First-principles data

| Formula | Symmetry | Case | measured | Method | Remark | Result |
|---|---|---|---|---|---|---|
| (As0.9Sb0.1)2Te3 | #166 | random substitutional alloy | - | DFT-HSE06 | - | computed least direct gap 0.66 eV |
| La2AlGe | P21/m | - | - | DFT-r2SCAN | - | field gradient Vzz (Al) 1.95 ×10²¹ V/m²; field gradient's asymmetry (Al) 0.95; quadrupole coupling size (Al) 6.92 MHz; highest NQR line (Al) 1.84 MHz; field gradient Vzz (Ge) -2.89 ×10²¹ V/m²; field gradient's asymmetry (Ge) 0.49 |
| FeRh3Zn2 | P4/mmm | - | - | r2SCAN with spin–orbit coupling | - | magnetic anisotropy constant -0.54 MJ/m³; magnetic anisotropy energy -0.27 meV per magnetic atom |
| BaSrTi2O6 | #225 | structure relaxed at the r²SCAN level | BaSrTi2O6 (alloy, Pm-3m): smallest direct gap 3.96 eV (film, optical transmittance) | G₀W₀@r2SCAN | - | computed least direct gap 3.31 eV |
| Nb5Cu4Si4 | #87 | neutral vacancy on the Nb sublattice, Wyckoff position 2a at (0, 0, 0), Nb-rich limit | - | DFT-r2SCAN | ends as Cu on Nb's site, 4.4 Å from a vacancy of Cu | change of net moment 0.0 μB |
| Mg4Pd2AgAu | #166 | Au-197 Mossbauer data | - | DFT-r2SCAN | - | quadrupole splitting (Au) -0.02 mm/s |
| tungstenite (WS2) | #194 | p-type carriers | - | HSE06 with spin–orbit coupling | - | highest power factor over relaxation time (300 K) 5.3 ×10¹⁰ W/(m K² s); highest power factor over relaxation time (600 K) 16 ×10¹⁰ W/(m K² s) |
| AuTe2Br | #8 | Au-197 Mossbauer data | - | r2SCAN+rVV10 | - | quadrupole splitting (Au) 2.89 mm/s; field gradient Vzz (Au) 27.0 ×10²¹ V/m²; field gradient's asymmetry (Au) 0.24 |
| amorphous Zr2Al2O7 | - | Cr on Al's site, mean over sites | - | DFT-HSE06 | this method failed its lab check; a learned potential made the glass | effective correlation energy U (charge +1) 0.96 eV; effective correlation energy U (charge 0) 2.09 eV |
| YAP (YAlO3) | - | substitutional Mn impurity at the Y site, growth conditions most conducive to defect formation | - | r2SCAN with HSE06 band edges | - | formation energy with Fermi level at valence band top (charge +4) 0.12 eV; formation energy with Fermi level at valence band top (charge +3) -0.81 eV; formation energy with Fermi level at valence band top (charge +2) 0.34 eV; formation energy with Fermi level at valence band top (charge 0) 1.89 eV |
| Rb3Pa2O5F2 | #139 | - | - | DFT-HSE06 | - | computed band gap 0.1 eV |
| Ti2FeCo3 | #164 | - | - | r2SCAN with spin–orbit coupling | - | orbital moments (spins along c, Ti) -0.014 μB; orbital moments (spins along c, Fe) 0.053 μB; orbital moments (spins along a, Ti) -0.014 μB; orbital moments (spins along a, Fe) 0.052 μB |
| CuMoTeO6 | P21212 | - | - | r2SCAN+rVV10 | - | rms displacement along one axis at 0 K (Cu) 0.042 Å; rms displacement along one axis at 0 K (Mo) 0.037 Å; rms displacement along one axis at 0 K (Te) 0.033 Å; rms displacement along one axis at 0 K (O) 0.061 Å |
| ZrIr4Sn6 | #121 | - | - | DFT-r2SCAN | - | field gradient Vzz (Ir) -5.49 ×10²¹ V/m²; field gradient's asymmetry (Ir) 0.25 |
| BaTi2O5 | #62 | substitutional Cl impurity at the O site, Wyckoff position 4c at (0.1, 0.25, 0.92), growth conditions giving the defect its lowest formation energy | - | r2SCAN with HSE06 band edges | further charges may be stable | formation energy with Fermi level at valence band top (charge 0) 1.47 eV |
| vertical GaS/BiBrTe heterostructure of monolayers | - | - | - | HSE06 with a spin-orbit shift | - | computed lower sheet's gap 1.226 eV; computed upper sheet's gap 3.297 eV |